Crystal  Symmetry  Case  Method  Remark  Result  experiment
beta-TaNO  P2<sub>1</sub>/c, monoclinic  (001) surface, d<sub>slab</sub> = 10.3 Å  PBE0@PBE  -  calculated lowest direct bandgap 3.863 eV  bulk TaNO (P21/c): smallest direct gap 2.67 eV (powder, optical)
cadmium chloride (CdCl<sub>2</sub>)  R-3m, rhombohedral  sheet, number of layers: 3  rSCAN  -  valence band maximum below the vacuum level 8.42 eV  -
ScSbSeTe2  R3m  Bi substituting for Te (next to 3 Sc), 1 in 14  LDA  doubtful  electronic density of states near the Fermi level (within about 0.4 eV) 0.153 states/eV per atom  -
Si<sub>2</sub>CGe  I-42d, tetragonal  -  PBEsol  -  elastic constant C<sub>44</sub> 122.7 GPa; isotropic Poisson ratio (VRH) 0.208; Vickers hardness (empirical model) 14.58 GPa; v<sub>L</sub> (polycrystal) 8.149 km/s; aggregate shear-wave velocity V<sub>S</sub> 4.948 km/s; elastic-constant Debye temperature T<sub>D</sub> 662.7 K  -
cristobalite-type AlPO4  I-4  -  PBE  -  formation energy per atom -2.63 eV/atom  AlPO4 (P3221): formation enthalpy -1734 kJ/mol (298.15 K, HF solution calorimetry of Juza et al.)
ordered Si<sub>1.5</sub>Ge<sub>0.5</sub>C  I-4m2, tetragonal  (100) surface, d<sub>slab</sub> = 6.5 Å  r²SCAN  -  γ<sub>surf</sub> 1.39 J/m^2  -
NiAl<sub>5</sub>  C2/m, monoclinic  -  PBE  -  formation energy per atom -0.15 eV/atom  -
spinel manganese gallate  -  neutral Ga vacancy (V<sub>Ga</sub>), simulation box of 28 atoms  PBE  -  mean radial shift ⟨Δr⟩ of the defect's first neighbours (negative if inward) 0.245 Å; largest host-atom relaxation distance 0.348 Å  -
indium (In)  P6<sub>3</sub>/mmc, hexagonal  (10-10) surface, d<sub>slab</sub> = 5.8 Å  PBE+D3  -  electron work function 3.94 eV  In (phase not stated): work function 4.12 eV (polycrystal or average over low-index faces)
fluorite-type cobalt disilicide  -  -  PBEsol  -  volume 12.5 Å³ per atom  volume 12.87 Å³/atom (diffraction)
InGaTe<sub>5</sub>  I-4, tetragonal  (100) surface, d<sub>slab</sub> = 15.9 Å  r²SCAN  -  calculated lowest direct bandgap 1.395 eV  -
Li<sub>2</sub>ZrTeO<sub>6</sub>  R3, rhombohedral  neutral Li vacancy (V<sub>Li</sub>) (site 1 of 2), 40-atom host supercell, chemical potentials taken from the elemental phases  SCAN  doubtful: it includes the strain energy of another functional's geometry  ΔE<sub>f</sub> 5.51 eV  -
CsAgF<sub>3</sub>  I4/mcm, tetragonal  -  r²SCAN  -  formation energy per atom -2.10 eV/atom  -
Pb<sub>3</sub>CdSn<sub>2</sub>TeSe<sub>5</sub>  Cmmm, orthorhombic  -  PET-OMat-S (machine-learned potential)  -  volume 29.2 Å³ per atom  -
NiFe  R-3m  (11-20) surface, 7.6 Å film  r²SCAN  doubtful: it includes the strain energy of another functional's geometry  γ<sub>surf</sub> 2.28 J/m^2  -
TaSi<sub>3</sub>C<sub>4</sub>  P3m1, trigonal  (11-20) surface, d<sub>slab</sub> = 7.8 Å  PBEsol  -  electron work function 4.30 eV  -
Nb2S5  C2  (100) surface, 11.7 Å film  HSE06+D3(BJ)  -  calculated VBM–CBM gap 1.28 eV  -
rutile titanium dioxide  P4<sub>2</sub>/mnm, tetragonal  (110) surface, d<sub>slab</sub> = 12.9 Å  HSE06  -  CBM depth below vacuum 4.79 eV  TiO2 (rutile, P42/mnm): electron affinity 4 eV
cadmium indium selenide (CdIn<sub>2</sub>Se<sub>4</sub>)  I-42m, tetragonal  (101) surface, d<sub>slab</sub> = 15.5 Å  HSE06@PBE  -  calculated VBM–CBM gap 1.63 eV  bulk CdIn2Se4 (P-42m): band gap 1.55 eV (photocurrent spectral response in a photoelectrochemical cell)
Sc<sub>6</sub>InSnC<sub>2</sub>  Fm-3m, cubic  -  LDA  doubtful: it includes the strain energy of another functional's geometry  formation energy referenced to the Pm-3m phases of Sc<sub>3</sub>SnC and Sc<sub>3</sub>InC -12.88 meV atom⁻¹  -
Ga<sub>6</sub>P<sub>3</sub>As<sub>2</sub>Sb  P3m1, trigonal  C on the As site (C<sub>As</sub>) (site 1 of 2), 1 of 6 replaced  PBE  doubtful: the moment doesn't fit the electron count, so bands are partly filled on this k-mesh  net spin magnetisation per cell 0.529 μB; maximum local spin moment 0.033 μB  -
PdPt3GeSi3  Pm  -  PBEsol  -  Pt–neighbour distance averaged over the 10 closest atoms 2.680 Å; Pd–neighbour distance averaged over the 10 closest atoms 2.671 Å  -
Sn2GeSeTe2  P3m1  (11-20) surface, 8.7 Å film  r²SCAN  -  calculated VBM–CBM gap 0.90 eV  -
ordered HfSn<sub>0.5</sub>Si<sub>0.5</sub>O<sub>4</sub>  I-4m2, tetragonal  neutral Hf vacancy (V<sub>Hf</sub>) (4-fold site), simulation box of 24 atoms  PW91  -  net spin magnetisation per cell 4 μB; maximum local spin moment 0.320 μB  -